We ran MEAM (force field) on orthorhombic FeMnNi2 (Imm2) (+0.5% biaxial strain in the (100) plane) and found that its average volume per atom is 12 Å3/atom.
We ran SevenNet-l3i5 (machine-learned potential) on orthorhombic NbO8Ru3 (Cmmm) (+2% biaxial strain in the (100) plane) and found that its average volume per atom is 11 Å3/atom.
We ran DFT-PBE on RbTl2Bi (Fm-3m) (+1.6% biaxial strain in the (001) plane) and found that its average volume per atom is 36 Å3/atom.
When orthorhombic C3GePb4 (Amm2) (-1% biaxial strain in the (010) plane) is calculated with DFT-PBEsol, the average volume per atom is 21 Å3/atom.
When InAl2Sb3 (Cm) is calculated with MACE-MPA-0 (machine-learned potential), the average volume per atom is 32 Å3/atom.
We ran PET-OMAD-S+D3(BJ) (machine-learned potential) on CuGaAsBr (I212121) (-0.75% uniaxial strain along [100]) and found that its average volume per atom is 22 Å3/atom.
When β-SbO2 (C2/c) (+3% uniaxial strain along [100]) is calculated with DFT-PBEsol, the average volume per atom is 13 Å3/atom. Experimentally, unstrained SbO2 (C2/c) has a volume of 12.66 Å³/atom (diffraction).
When orthorhombic Ni3Rh5 (Cmm2) is calculated with DFT-PBE, the average volume per atom is 13 Å3/atom.
When CsLaMoO5 (P4/nmm) is calculated with PET-MAD-S 1.6 (machine-learned potential), the average volume per atom is 19 Å3/atom.
We ran DFT-PBEsol on hexagonal N2NbTi (P-6m2) (+2% uniaxial strain along [0001]) and found that its average volume per atom is 10 Å3/atom.
We ran PBE+D4 on C15 Al2Ca (Fd-3m) and found that its average volume per atom is 21 Å3/atom. As measured, it has a volume of 21.49 Å³/atom (diffraction).
We ran DFT-PBE on tetragonal O5VW (I4mm) and found that its average volume per atom is 17 Å3/atom.
When monoclinic Al3Ga2InSb6 (Pm) is calculated with DFT (LDA), the average volume per atom is 29 Å3/atom.
When hcp V (P6_3/mmc) is calculated with DFT (r2SCAN), the average volume per atom is 14 Å3/atom. In the lab, V (Im-3m) shows a volume of 13.83 Å³/atom (298 K, diffraction).
We ran DFT-PBEsol on orthorhombic HfN3NbV (Imm2) (at 16 GPa) and found that its average volume per atom is 10 Å3/atom.
We ran SevenNet-l3i5 (machine-learned potential) on hexagonal BaGe2S6Sr (P-6m2) and found that its average volume per atom is 23 Å3/atom.
When tetragonal O6SnSr2Ti (P4/mmm) is calculated with RPBE, the average volume per atom is 13 Å3/atom.
We ran CHGNet 0.3.0 (machine-learned potential) on Pt4MgPb (P-6m2) (at 10 GPa) and found that its average volume per atom is 16 Å3/atom.
When zincblende InSb (F-43m) is calculated with DFT (LDA), the average volume per atom is 33 Å3/atom. Experimentally, it has a volume of 33.98 Å³/atom (diffraction).
We ran PBE+D3(BJ) on rhombohedral CdCl2 (R-3m) (-1% biaxial strain in the (0001) plane) and found that its average volume per atom is 25 Å3/atom. Experimentally, unstrained CdCl2 (R-3m) has a volume of 24.94 Å³/atom (diffraction).
When rhombohedral ordered Sc0.8Al0.2N (R-3m) (+3% biaxial strain in the (0001) plane) is calculated with DFT (LDA), the average volume per atom is 11 Å3/atom.
We ran RPBE on orthorhombic HfO5W (Pmn2_1) (-1.5% uniaxial strain along [100]) and found that its average volume per atom is 15 Å3/atom.
When Ti3Al5 (Pmmm) (+1% uniaxial strain along [100]) is calculated with EAM (force field), the average volume per atom is 17 Å3/atom.
We ran rigid-ion Morse (force field) on tetragonal CaO6Sn2Sr (P4/mmm) (at 4 GPa) and found that its average volume per atom is 13 Å3/atom.
When trigonal CdHg7S6Te2 (P3m1) is calculated with DFT-PBEsol, the average volume per atom is 28 Å3/atom.
When WMo (Cmmm) (+1.5% biaxial strain in the (010) plane) is calculated with PET-OMAD-S (machine-learned potential), the average volume per atom is 16 Å3/atom.
When trigonal As4CCr4Mo (P3m1) is calculated with PET-OMat-S (machine-learned potential), the average volume per atom is 13 Å3/atom.
When monoclinic PbSSi2 (Cm) (at 1.5 GPa) is calculated with DFT (LDA), the average volume per atom is 21 Å3/atom.
We ran optB88-vdW on tetragonal Pb2Rh (I4/mcm) and found that its average volume per atom is 24 Å3/atom. As measured, Pb2Rh (I4/mcm) has a volume of 21.64 Å³/atom (diffraction).
When fcc Mo is calculated with DFT-PBE, the average volume per atom is 16 Å3/atom. Measurements on Mo (Im-3m) find a volume of 15.59 Å³/atom (diffraction).
We ran DFT-PBEsol on Ba2FeO6W double perovskite (Fm-3m) (+2% biaxial strain in the (001) plane) and found that its average volume per atom is 13 Å3/atom. Experimentally, unstrained Ba2FeO6W (Fm-3m) has a volume of 13.46 Å³/atom (diffraction).
When cubic IrNiSiZn (F-43m) (at 6 GPa) is calculated with PET-OMat-S (machine-learned potential), the average volume per atom is 13 Å3/atom.